DFT results

Crystal, Space group, Method, Result
rhombohedral KGdS₂, "R3̄m, rhombohedral", "PBEsol ΔSCF, scaled to measurement", estimated energy of the first Ce³⁺ 4f–5d absorption band 2.66 eV
monoclinic ZnBiSb, "C2/m, monoclinic", r2SCAN, ρ_calc 7.08 g/cm³; energy relative to competing phases 203 meV atom⁻¹; E_coh 1.95 eV per atom; D(EF) 0.11 per eV per atom